Simulation summary

| Formula | Symmetry | System | Method | Remark | Result | measured |
|---|---|---|---|---|---|---|
| cesium hexachlororhenate (Cs<sub>2</sub>ReCl<sub>6</sub>) | Fm-3m, No. 225 | - | PBEsol | - | volume 30 Å³ per atom | volume = 29.96 Å³/atom (diffraction) |
| C<sub>2</sub>Cs<sub>2</sub>Pt | P-3m1, No. 164 | -0.75% biaxial strain in the (10-10) plane | GLLB-SC | - | computed band gap 2.5 eV | - |
| CuOSSb | R3m, No. 160 | - | PBEsol+D3 | doubtful | hole mass (harmonic mean over directions) 0.568 m_e | - |
| MnFe2Si | Fm-3m | +2% uniaxial strain along [111], other dimensions held | PET-OMat-S (machine-learned potential) | - | energy relative to the unstrained cell 6.186 meV/atom; uniaxial stress, positive in tension 8.969 GPa | - |